Computed values

| formula | symmetry | system | theory | remark | result | experimental value |
|---|---|---|---|---|---|---|
| orthorhombic Zn3Ti2O7 | Cmc21 | - | Boltzmann equation in r²SCAN | - | r2SCAN BTE coherent share of κ_lat at 300 K 32.90 %; max-to-min anisotropy ratio of the phonon thermal conductivity at 300 K from r²SCAN BTE calculations 1.13; lowest directional κ_L at 300 K (r2SCAN) 2.70 W/m-K; mean fractional phonon linewidth at T = 300 K from r²SCAN Boltzmann transport calculations 4.82 %; mean κ_lat at T = 300 K obtained by solving the phonon Boltzmann equation with r2SCAN force constants 2.90 W/m-K | - |
| InGeO3 | P-31m | - | TASK | - | calculated difference between the minimum direct gap and the fundamental gap with the TASK functional 0.01 eV | - |
| CaRhBi2 | Cmcm | - | r2SCAN | - | plasma frequency anisotropy ω_p,mid/ω_p,max along the principal axes 0.96; flat-surface solar absorptance 45 %; visible light transmittance of a film 10 nm thick 35 %; −ε_1/ε_2 at 633 nm 0.20; optical reflectance for 633 nm light 52 %; reflectance difference between polarizations at 633 nm 36 points | - |
| half-Heusler TiFeSb | - | gap: HSE06, wavelength: 365, period: 100, width: 30, height: 200 | Meep, on r²SCAN+rVV10 | - | wire grid polarizer contrast ratio at 365 nm 57.8 dB; wire-grid transmittance T at λ = 365 nm 54 % | - |
| monoclinic Sr3Ge2N2 | P21/m | - | r2SCAN | - | net magnetization 0.00 μB per atom | - |
| tetragonal Cu2MgGeTe4 | I-42m | temperature: 900, bands: hse06, carriers: holes, doping: 19 | perturbation theory (r²SCAN) | - | high-frequency dielectric constant used as input to AMSET 12.4 | - |
| cubic Rb2HgAsI6 | Fm-3m | - | G0W0@r²SCAN | - | G0W0 band narrowing at the Fermi level (r2SCAN starting point) -5 %; occupied quasiparticle bandwidth from one-shot GW on r2SCAN 6.14 eV; quasiparticle residue Z_F at the Fermi surface in G₀W₀ starting from r2SCAN 0.698 | - |
| hexagonal Ra3Co(CN)3 | P63/m | - | HSE06 | - | calculated direct band gap 1.56 eV | - |
| fergusonite TmNbO4 | - | - | HSE06 | 4f levels left out | calculated direct band gap 5.47 eV; calculated E_g (with SOC) 5.29 eV | - |
| delafossite AgAlO2 | R-3m | - | DD-RSH-CAM with spin-orbit coupling | - | calculated DD-RSH-CAM minimum direct gap minus fundamental gap 1.63 eV | - |
| MgCr2O4 | Fd-3m | - | r²SCAN+U+rVV10 | - | ω_max(Γ) without LO-TO splitting 687 cm⁻¹; relative contribution of the strongest band to the total infrared intensity 64 %; maximum IR mode intensity 2970 km/mol per formula unit; total integrated infrared absorption intensity per unit volume 63.90 km/mol per Å³; position of the strongest IR band 477 cm⁻¹ | highest zone-centre phonon = 684 cm⁻¹ (single crystal, Raman) |
| tetragonal YAgTe2 | P-421m | - | r2SCAN | - | λ (r2SCAN, 0.1 holes/atom) 0.51; r2SCAN logarithmically averaged phonon energy ħω_log at a doping of 0.1 holes per atom 6.6 meV; r2SCAN superconducting transition temperature from anisotropic theory with 0.1 holes per atom 0.9 K; SC transition temperature (r2SCAN, hole-doped, 0.1 h⁺/atom) 0.9 K | - |